Calculated properties

crystal & symmetry & case & method & remark & result & measured \\
\hline
MnVP2 & Pmc21, No. 26 & - & r²SCAN & - & mean atomic volume 13.9 A^3/atom & - \\
CdCu2GeTe2Se2 & C2, No. 5 & (100) face & HSE06, as a correction to r2SCAN+rVV10 & - & ionisation potential at the HSE06 level 5.03 eV; electron affinity χ of the lowest-energy surface calculated with HSE06 4.24 eV & - \\
Ga3Co4Ge & P4/mmm, No. 123 & (103) face & r²SCAN & - & vacuum work function 4.51 eV & - \\
Ba2V2O7 & P-1 & - & r2SCAN+U & - & theoretical smallest direct gap 3.97 eV; theoretical band gap in the presence of spin-orbit coupling 3.95 eV & band gap = 3.09 eV (powder, UV-visible absorption edge) \\
ZrV2O7 & Pa-3 & - & r2SCAN+U & - & mean atomic volume 17.7 A^3/atom & - \\
InPd7Si2 & I4/mmm, No. 139 & neutral silicon vacancy & r²SCAN & - & change in net spin moment caused by a single vacancy 0.00 Bohr magnetons & - \\
monoclinic copper germanium sulfide & - & - & r²SCAN & - & ε∞ (r2SCAN) 11.52 & - \\
Zn3AuCa4 & P4/mmm, No. 123 & - & r²SCAN & - & mean atomic volume 24.1 A^3/atom & - \\
Ru2LaB2 & Fddd, No. 70 & - & r²SCAN & - & mean atomic volume 15.1 A^3/atom & - \\
CdMg2Te3 & Cc, No. 9 & (010) face & band alignment (HSE06, as a correction to r2SCAN+rVV10) & - & height of the HSE06 conduction band edge above the water reduction level at pH 7 0.71 eV; band-edge overpotential for oxygen evolution χ(O₂) at pH 7 (HSE06) 0.93 eV; lesser of the H₂ and O₂ evolution margins in neutral water at the lowest-energy facet with the HSE06 hybrid functional 0.71 eV & - \\
In2TeS5 & P1 & - & derived from HSE06, and from the study of self-trapping (r2SCAN+rVV10, with the carrier's self-interaction removed), with any spin-orbit correction & - & theoretical band gap (including any spin-orbit correction) minus the self-trapped hole level depth 1.67 eV & - \\
S8O & Pca21 & - & r2SCAN+rVV10 & - & magnetization M 0.00 Bohr magnetons per atom & - \\
NbHfSrNaO6 & F-43m, No. 216 & (110) face & r²SCAN & - & surface energy γ 1.28 J m⁻² & - \\
Ge5Te6 & C2/m, No. 12 & neutral tellurium vacancy, Te-rich limit & r²SCAN & - & defect formation energy 0.55 eV & - \\
chalcopyrite CuInSe2 & I-42d & interstitial Li & a hydrogen-like model (on r2SCAN's band mass) & a hydrogen-like estimate & donor level below the CBM 0.00 eV; deepest defect energy level (above the VBM or below the CBM, whichever is closer) 0.00 eV & - \\
ZnPdTi4 & P4/mmm, No. 123 & (110) face & r²SCAN & - & surface energy γ 2.10 J m⁻² & - \\